DFT results

| formula | symmetry | case | experimental value | theory | remark | result |
|---|---|---|---|---|---|---|
| Ru2PdNiSiGe3 | Pm | - | - | r²SCAN | - | calculated density 8.795 g/cc; average nearest-neighbour interatomic distance 2.419 Å |
| Pb2MgZnS4 | Pmmm | - | - | BLYP | - | electronic density of states near the Fermi level (within about 0.2 eV) 0.140 states/eV per atom |
| C18H4F4N4S4 | P-1 | at 1.5 GPa | C18H4F4N4S4 (P-1) at ambient pressure: volume 12.15 Å³/atom (93 K, diffraction) | r²SCAN+rVV10 | - | V/N 11 Å³ per atom |
| Ni3Fe | P6_3/mmc | - | - | PBEsol+SOC | doubtful: it includes the strain energy of another functional's geometry | relative energy vs. the Pm-3m polymorph 7.74 meV per atom |